Calculated properties

CaRuO2Se (P4/mmm)
functional: GGA-PBEsol
electronic density of states near the Fermi level (within about 0.2 eV): 0.549 states/eV per atom

SrFeO2 (P4/mmm), spins alternating (100) planes
functional: DFT-LDA
V/N: 12.3 A^3/atom
lab value: SrFeO2 (P4/mmm): volume 13.84 Å³/atom (diffraction)

Na2LiBiO4 (P-6m2)
functional: SevenNet-l3i5 (machine-learned potential)
V/N: 14.0 A^3/atom

LuIn2GaO6 (R3)
functional: GGA-PBE
electron band mass: 0.23 m₀

W2ZrN3 (Immm)
functional: GGA-PBEsol
V/N: 10.5 A^3/atom

PdPtTe2Se2 (P2/m)
functional: DFT-LDA
ΔE_f: -0.34 eV/atom

ZrSn3C4 (P-43m), +1.5% uniaxial strain along [001]
functional: RPBE
remark: doubtful
m_h* (harmonic average over directions): 0.716 m₀

TaNbCN (P4/mmm), +2.4% biaxial strain in the (100) plane
functional: r2SCAN meta-GGA
V/N: 11.3 A^3/atom

ZrSn2GeSi2N8 (Pm), -4.5% uniaxial strain along [001]
functional: MACE-MPA-0 (machine-learned potential)
strain energy: 6.678 meV atom⁻¹
uniaxial normal stress (compression negative): -2.101 GPa

wurtzite SiC
functional: WC
electron band mass: 0.35 m₀
lab value: SiC (phase not stated): electron mass 0.6 m_e

WTaIrPt (Pmm2)
functional: r2SCAN meta-GGA
longest center-to-vertex distance in the Ta coordination polyhedron: 2.863 angstrom

NaFeSn2O6 (C2/c), -1.6% biaxial strain in the (001) plane
functional: GGA-PBEsol
remark: not the ground state
net magnetic moment μ: 0.50 Bohr magnetons per atom

AlNbO4 (P-4m2), at 20 GPa
functional: GGA-PBEsol
calculated minimum direct band gap: 2.398 eV

WReSe4 (P-6m2)
functional: rev-vdW-DF2
V/N: 20.4 A^3/atom

ordered Hf0.5Ti0.5SSe, two-dimensional crystal, +0.8% uniaxial strain along a shortest lattice vector
functional: r2SCAN meta-GGA
electron affinity (EA): 5.44 eV

GaAlO3 (Pm-3m)
functional: GGA-PBE
crystallographic density D_x: 4.857 g/cm³
avg. NN distance r_NN: 1.988 angstrom
unit-cell parameter a: 3.671 angstrom
mean bond length between the Ga site and its 12 nearest neighbours: 2.596 angstrom

rock-salt CsCl (Fm-3m)
functional: GW (G0W0 from PBE)
calculated minimum direct band gap: 7.565 eV
lab value: CsCl (Pm-3m): band gap 8.3 eV

SnGeSiN4 (Pm), -0.5% uniaxial strain along [100]
functional: GGA-PBEsol
electron band mass: 0.28 m₀

Mg2PbSbBr3 (P4/mmm), at 2 GPa
functional: DFT-LDA
electronic density of states near the Fermi level (within about 0.2 eV): 0.136 states/eV per atom

Ga2NP (P3m1)
functional: PET-MAD-S 1.6 (machine-learned potential)
V/N: 15.5 A^3/atom

V6SiAs (Pm-3), -0.5% uniaxial strain along [001]
functional: r2SCAN meta-GGA
electronic density of states near the Fermi level (within about 0.2 eV): 0.960 states/eV per atom
strain energy: 0.238 meV atom⁻¹
uniaxial normal stress (compression negative): -1.332 GPa

InGa3Al2P6 (Pm), +1.5% uniaxial strain along [010], other dimensions held
functional: GGA-PBE
calculated band gap: 1.48 eV

NaTaO3 (R3c)
functional: HSE06 hybrid DFT
calculated band gap: 4.15 eV
lab value: NaTaO3 (perovskite): band gap 4.0 eV (approximate value)

WC-type MoN (P-6m2), -2% uniaxial strain along [1-100]
functional: GGA-PBEsol
unit-cell parameter a: 2.806 angstrom
length of lattice vector c: 2.841 angstrom
crystallographic density D_x: 9.310 g/cm³
avg. NN distance r_NN: 2.152 angstrom
smallest first-neighbour distance of molybdenum: 2.152 angstrom
longest center-to-vertex distance in the Mo coordination polyhedron: 2.168 angstrom
lab value: unstrained MoN (Bh, P-6m2): a = 2.87, c = 2.81 Å; unstrained MoN (hexagonal): density 9.18 g/cm³ (theoretical density)

ordered KSn0.5Ge0.5Br3 (Pm)
functional: GGA-PBEsol
remark: doubtful
electron band mass: 0.36 m₀

ZrTaNb4N6 (C2/m), +2% biaxial strain in the (100) plane
functional: PET-OMat-S (machine-learned potential)
V/N: 11.4 A^3/atom

Tc2Al (I4/mmm)
functional: GGA-PBE
electronic density of states near the Fermi level (within about 0.2 eV): 0.536 states/eV per atom
mean Fermi velocity ⟨v_F⟩: 4.450 10⁵ m/s

HfZrRu3N5 (Imm2)
functional: GGA-PBE
crystallographic density D_x: 9.808 g/cm³
avg. NN distance r_NN: 2.106 angstrom
unit-cell parameter a: 3.257 angstrom
lattice parameter b: 4.275 angstrom
length of lattice vector c: 15.63 angstrom
mean bond length between the Ru site and its 6 nearest neighbours: 2.244 angstrom

CdMnNb2O7 (Ima2)
functional: PBE+U
ΔE_f: -2.54 eV/atom

Zr7As4O8 (P-1)
functional: PBE0@PBE
calculated minimum direct band gap: 1.872 eV

Ba3TaTi2O9 (P4/mmm)
functional: MACE-MPA-0 (machine-learned potential)
V/N: 13.6 A^3/atom

Ta2PSbS2 (Cm), +2.25% shear strain between [010] and [100]
functional: MS2
electronic density of states near the Fermi level (within about 0.2 eV): 0.324 states/eV per atom